DFT results

Crystal, Space group, experimental value, Method, Remark, top zone-centre optical mode [cm⁻¹]
alpha-cesium hydrogen fluoride, -, -, r2SCAN meta-GGA, without LO-TO splitting, 1343
ordered Cs₀.₄Li₀.₆I, "C2/m, #12", -, r²SCAN+rVV10, without LO-TO splitting, 312
NaCaAsO₄, "Pnma, #62", -, r2SCAN meta-GGA, without LO-TO splitting, 884
BaAl₂O(BO₃)₂, "R32, #155", -, r2SCAN meta-GGA, without LO-TO splitting, 1294
barium molybdate(VI), "P2₁/m, #11", BaMoO4 (I41/a): highest zone-centre phonon = 892 cm⁻¹ (spontaneous Raman), r2SCAN meta-GGA, has imaginary modes; without LO-TO splitting, 919
SrHgGeSe₄, "Ama2, #40", -, r²SCAN+rVV10, without LO-TO splitting, 297
Ca2GaTaO6, C2/m, -, r2SCAN meta-GGA, has imaginary modes; without LO-TO splitting, 847
AlRhO3, P63/mmc, -, r2SCAN meta-GGA, without LO-TO splitting, 718
Mg2SnGeP4, I-4, -, r2SCAN meta-GGA, without LO-TO splitting, 381
GaSnS₂, "I4/mcm, #140", -, r2SCAN meta-GGA, has imaginary modes; without LO-TO splitting, 373
Y2BiO2, I4/mmm, -, r2SCAN meta-GGA, without LO-TO splitting, 537
YbClF, P4/nmm, -, r2SCAN meta-GGA, without LO-TO splitting, 334
SrFeF5, C2/c, -, r²SCAN+U, without LO-TO splitting, 572
X1-lanthanum monosilicate, -, -, r2SCAN meta-GGA, without LO-TO splitting, 995
Mg2CrWO6, P1, -, r²SCAN+U, without LO-TO splitting, 777
MgMn₅O₈, "I4̄m2, #119", -, r²SCAN+U, without LO-TO splitting, 658
La4PdO7, C2/m, -, r2SCAN meta-GGA, has imaginary modes; without LO-TO splitting, 559
ZnGaON, "Pmc2₁, #26", -, r2SCAN meta-GGA, without LO-TO splitting, 714
CaFe₂Si₂, "I4/mmm, #139", -, r2SCAN meta-GGA, without LO-TO splitting, 364
YPt2Sn, P63/mmc, -, r2SCAN meta-GGA, without LO-TO splitting, 181
Sr₃PtGa₁₀O₂₀, "C2/m, #12", -, r2SCAN meta-GGA, without LO-TO splitting, 823
Cu₂CoSn₃S₈, "R3̄m, #166", -, r2SCAN meta-GGA, has imaginary modes; without LO-TO splitting, 366
Mn(CO₃)(SO₄), "P2₁/m, #11", -, r²SCAN+U+rVV10, has imaginary modes; without LO-TO splitting, 1766
ordered Bi₂Te₀.₅S₂.₅, "C2/m, #12", -, r²SCAN+rVV10, without LO-TO splitting, 284
ZrRhSn, P-62c, -, r2SCAN meta-GGA, without LO-TO splitting, 247
CH8BeF4LiNO, P21/c, -, r²SCAN+rVV10, without LO-TO splitting, 3608
YCoF₆, "C2, #5", -, r²SCAN+U, without LO-TO splitting, 589
sodium potassium fluorosilicate, "Pnma, #62", -, r2SCAN meta-GGA, has imaginary modes; without LO-TO splitting, 820
Ca₂AlF₈, "C2/m, #12", -, r2SCAN meta-GGA, without LO-TO splitting, 624
Ni₂PdF₆, "P4₂/mnm, #136", -, r²SCAN+U, without LO-TO splitting, 521
wurtzite GaN, P63mc, "highest zone-centre phonon = 692 cm⁻¹ (300 K, inelastic x-ray scattering)", r2SCAN meta-GGA, without LO-TO splitting, 696
Ba₄La₂RuSbO₁₂, "C2/m, #12", -, r2SCAN meta-GGA, without LO-TO splitting, 730